Crystal & Space group & Case & measured & Method & Remark & Work function [eV] \\
\hline
GeSb2Te4 & - & neutral vacancy on the Sb sublattice (site 2 of 2) in a sheet, calculated in a cell of 28 atoms & - & r2SCAN meta-GGA & doubtful & 5.28 \\
tetragonal LaRhGe3 & I4mm, No. 107 & (100) face, 4.4 Å slab & - & DFT (PBEsol) & - & 4.26 \\
ThCr2Si2-type BaFe2As2 & - & (101) face, 3.8 Å slab & BaFe2As2 (122-type iron arsenide, I4/mmm): work function = 1.8 eV ((001) face, photoemission spectroscopy) & DFT (PBE) & doubtful & 4.23 \\
orthorhombic WSnTe4 & Imma, No. 74 & (110) face, 11.1 Å slab & - & DFT (PBEsol) & doubtful: the cells may differ in a second way, such as a distortion that only some of them made, so their differences needn't come from the stated change & 4.59 \\
orthorhombic FeB4 & - & (010) face, 7.9 Å slab & - & DFT (PBE) & doubtful & 5.87 \\
orthorhombic VW3Si8 & Immm, No. 71 & (010) face, 11.8 Å slab & - & r²SCAN+rVV10 & - & 4.62 \\
beta-FeB & - & (001) face, 8.0 Å slab & FeB (Pnma): work function = 3.6 eV & optB86b-vdW & - & 4.91 \\
rock-salt NbC & - & (001) face, 4.5 Å slab & NbC (Fm-3m): work function = 4.1 eV & DFT-LDA & - & 3.72 \\
orthorhombic PtNiSi2 & Pmc21, No. 26 & (010) face, 5.9 Å slab & - & DFT (PBE) & - & 4.74 \\
hcp Cu & - & (0001) face, 14.9 Å slab & Cu (fcc, Fm-3m): work function = 4.65 eV (polycrystal, photoelectric) & revPBE & - & 4.68 \\
ReSSe & R3m & sheet, 5 layers & - & DFT-LDA & doubtful & 4.44 \\
tetragonal Si3C2Ge & I-4m2, No. 119 & (100) face, 9.8 Å slab & - & DFT (PBE) & - & 4.52 \\
cubic TiNi2Al & Fm-3m, No. 225 & (110) face, 6.3 Å slab & - & r2SCAN meta-GGA & - & 4.23 \\
NiZn & - & (110) film, about 8 Å thick & - & DFT (PBEsol) & - & 4.63 \\
orthorhombic Sb2Te3 & Immm, No. 71 & (010) face, 6.3 Å slab & Sb2Te3 (R-3m): work function = 4.45 eV & DFT (PBEsol) & - & 4.05 \\
CaPd2As2 & I4/mmm & (100) surface, 8.6 Å film & - & r²SCAN+rVV10 & - & 4.22 \\
MoP & - & (10-10)-oriented slab, ca. 8 Å thick, outermost phosphorus exchanged for arsenic & - & DFT-LDA & - & 4.91 \\
L12 ZrIr3 & Pm-3m & (111) surface, 6.9 Å film & - & DFT (PBE) & - & 4.82 \\
pyrolusite (MnO2) & - & (100) face, 8.9 Å slab & MnO2 (β, P42/mnm): work function = 5.38 eV (pyrolytic, high vacuum after heat treatment) & PW91 & not the ground state & 6.76 \\
VSe2 & - & Se-site Br in a sheet, 12.5% Br substitution & - & WC & doubtful & 5.14 \\
TaC & - & (001)-oriented slab, ca. 11 Å thick, outermost tantalum exchanged for niobium & - & BLYP & - & 3.32 \\
Ag & - & (0001)-oriented slab, ca. 7 Å thick, outermost silver exchanged for copper & - & r²SCAN+SOC & - & 4.55 \\
ThTl3 & - & (111) film, about 11 Å thick, with Lu for the outermost Th & - & DFT (PBEsol) & doubtful & 4.02 \\
Hf2TiN3 & Immm & (001) surface, 4.7 Å film & - & DFT (PBEsol) & - & 3.65 \\